Calculated properties

According to r2SCAN+D3(BJ), As2S2Se [R-3m] (remark: without LO-TO splitting) has a highest phonon wavenumber at q = 0 (without LO–TO splitting) of 331 cm^-1. According to r2SCAN+SOC, Ba2SrMgS4 [No. 10] has a formation energy per atom of -2.1 eV/atom. At the SevenNet-l3i5 (machine-learned potential) level, Hf2Ti3Rh [No. 166] (remark: without LO-TO splitting) shows a highest phonon wavenumber at q = 0 (without LO–TO splitting) of 258 cm^-1. At the r2SCAN+D3(BJ) level, N2Te3O [No. 9] shows a cell volume per atom of 20 A^3/atom. When unstrained AgNCO (P21/m) is measured, the volume is 14.89 Å³/atom (diffraction). According to HSE06+D3, AgNCO [No. 11] (+1% (001) biaxial strain) has a cell volume per atom of 16 A^3/atom. At the HISS+SOC level, Ca5Bi2O2 [P4/mmm] shows a directionally averaged hole effective mass (harmonic mean) of 0.176 m_0, a Hill shear modulus of 35.64 GPa, an isotropic Young's modulus in the Voigt–Reuss–Hill (VRH) scheme of 88.04 GPa, a second-order elastic constant C11 of 90.09 GPa, a second-order elastic constant C12 of 55.50 GPa and a second-order elastic constant C13 of 24.36 GPa. At the PBEsol level, LiGaSeS [No. 24] (+1.5% (001) biaxial strain) shows a static dielectric constant of 8. At the HLE17 level, Li3SbSe4 [No. 121] (cell parameters taken from Li3SbS4) shows a computed minimum direct band gap of 1.817 eV. According to PBEsol, Hg3In3As2PSe3 [No. 8] has a cell volume per atom of 28 A^3/atom. According to PBEsol, Ti2Co3NiAl6 [No. 107] (P = 3 GPa) has a lowest optical-branch frequency at the BZ center (negative for an imaginary mode) of 156.5 cm^-1. At the PET-OMat-S (machine-learned potential) level, ordered Mg0.25Zn0.75Se [No. 160] shows a cell volume per atom of 24 A^3/atom. At the evGW0@r2SCAN level, Ruddlesden-Popper Ba2SnO4 [I4/mmm] (+4.5% uniaxial strain along [100], other dimensions held) shows a computed VBM–CBM gap of 4.4 eV.